[DFT-HSE06] Cu2HfSe2Te (C2/m, no. 12), (110) face, 11.5 Å thick film: ⟨d_NN⟩ = 2.454 Å, z_max − z_min of the slab's atomic positions = 12.01 Å, shortest nearest-neighbor distance = 2.362 Å
[DFT-r2SCAN] alpha-Ge3N4, Rh_Ge (site 2 of 2), substitution level 1/12: net μ_spin per cell = 1 μB, maximum local spin moment = 0.463 μB
[MS2] CsPb2Cl5 (Immm): calculated max. energy gap near E_F = 3.599 eV, calculated E_gap (HOMO-LUMO) = 3.599 eV [lab value: CsPb2Cl5 (I4/mcm): optical gap 4.27 eV (from a direct Tauc plot, at an unstated temperature, by optical absorption, on a thin single-crystal plate)]
[DFT-r2SCAN] AsGa7P6 (R3m, no. 160), Zn_Ga (site 6 of 7), substitution level 1/21: a = 3.874 Å, unit cell dimension c = 66.41 Å, mean dopant–neighbour distance over the 4 closest atoms = 2.372 Å, relative change in volume per atom = -0.192 %
[DFT-PBEsol] Ag12AlZn3 (P4/mmm, no. 123), V_Ag (q = 0) (site 5 of 5), 32-atom cell, chemical potentials of the pure elements: energy of formation = 0.80 eV
[DFT-HSE06] PoSr (Fm-3m, no. 225), (001) face, 16.9 Å thick film: surface energy per unit area = 0.27 J m⁻²
[DFT-HSE06] Ag5AsZn (P4/mmm, no. 123): volume per atom = 18.7 Å³ per atom
[DFT-r2SCAN] C2NiSc (P4/nmm, no. 129), (100) face, 8.3 Å thick film: work function φ = 3.73 eV
[DFT-HSE06] Mg4Au3Cu (R-3m): electronic DOS in a window of about ±0.4 eV centered on the Fermi energy = 0.247 states/eV per atom
[r2SCAN+D3(BJ)] AuPSr (I41md, no. 109), (100) face, 8.5 Å thick film: work function φ = 3.27 eV
[DFT (LDA)] Se2TeZn3 (I-4m2, no. 119): CBM effective mass = 0.07 m_e
[rMS-RPBEl] AsMo (P-6m2, no. 187), (11-20) face, 6.6 Å thick film (remark: doubtful: it includes the strain energy of another functional's geometry): surface energy per unit area = 1.85 J m⁻²
[DFT-r2SCAN] Cl6CsMgTl (P312, no. 149), (11-20) face, 13.3 Å thick film: conduction band minimum below the vacuum level = 5.23 eV
[PBEsol+DMFT] MnIr2Ga (Fm-3m), Cr substituting for Mn, 1 in 8: largest screened d-shell local moment in the paramagnetic phase = 3.729 μB, maximum equal-time d-shell moment = 3.868 μB
[DFT-HSE06] HfMn2Nb (Fm-3m, no. 225), (110) face, 6.5 Å thick film: total magnetic moment per atom = 0.97 μ_B/atom
[DFT-r2SCAN] B2CoCr2 (P4/mbm, no. 127), (101) face, 9.1 Å thick film: surface energy per unit area = 3.34 J m⁻²